Simulation summary

crystal & space group & system & functional & result & experiment \\
\hline
K2SiF6 & Fm-3m & (111) plane strained biaxially by +1%, remaining dimensions unchanged & HSE06@PBE & calculated minimum vertical band gap 10.33 eV & unstrained K2SiF6 (Fm-3m): optical gap 9.6 eV (powder, 7.3 K, exciton peak in synchrotron VUV luminescence excitation spectrum) \\
Al2PSb & P4/mmm & - & PBEsol+SOC & calculated bandgap energy 0.00 eV & - \\
Li2CaMn3O8 & R-3m & - & GGA-PBE & theoretical density 3.542 g cm⁻³; average nearest-neighbour interatomic distance 1.912 Å; unit-cell edge length a 5.804 Å; lattice parameter c 16.72 Å; avg. NN distance at the Ca site (6 neighbors) 2.331 Å & - \\
In2GaP2As & Imm2 & +0.75% biaxial strain in the (001) plane & PBE+D3 & atomic volume 25.4 Å^3/atom & - \\